First-principles data

Na₂LiFeH₆ (P3̄m1, #164)
functional: PBEsol
density of states within about 0.2 eV of the Fermi level: 0.601 states/eV per atom
spin polarisation near the Fermi level: -100 %
largest spin moment on one atom: 1.085 μB

Ca4Cu4TeSSe4 (P-1)
functional: PBEsol
hole mass (harmonic mean over directions): 0.325 m_e

V₃Ti₂Se₇Te₃ (P3m1, #156)
functional: vdW-DF2
density of states within about 0.4 eV of the Fermi level: 0.702 states/eV per atom
spin polarisation near the Fermi level: 40.14 %
largest spin moment on one atom: 1.236 μB

CoPtAg₂Al₄ (P4mm, #99)
functional: r²SCAN
lowest optical phonon at the zone centre (negative if imaginary): 51.01 cm⁻¹

C₆H₈N₂O₂Se (P2₁/c, #14)
functional: HSE06+D3(BJ)
remark: doubtful
mean electron mass: 1.43 electron masses

alpha-boron oxide
functional: HSE06@PBE
computed band gap: 8.53 eV
lab value: band gap 9.0 eV (α, hexagonal)

delafossite ScCuO₂ (R3̄m, #166), (0001) biaxial strain, ε = +1.5%
functional: r2SCAN-L
volume: 13.1 Å³ per atom
lab value: unstrained ScCuO2 (R-3m): volume 12.75 Å³/atom (diffraction)

C₂₀H₈Br₂Mn₂O₈S₂ (P1̄, #2)
functional: r2SCAN+rVV10
volume: 13.0 Å³ per atom

Mn3Co2PtNi2 (Fmmm)
functional: PBEsol
remark: doubtful
energy of formation: -0.08 eV per atom

Na₂HgMnCl₆ (R3, #146), ferromagnetic
functional: SCAN
net moment: 0.50 μB per atom

AsBi₃Se₂Te₄ (Imm2, #44)
functional: PBEsol
volume: 28.9 Å³ per atom

α-manganese(III) oxide (Ia3̄, #206)
functional: r²SCAN
computed band gap: 0.00 eV
lab value: Mn2O3 (Ia-3): band gap 1.4 eV (film, optical absorptance)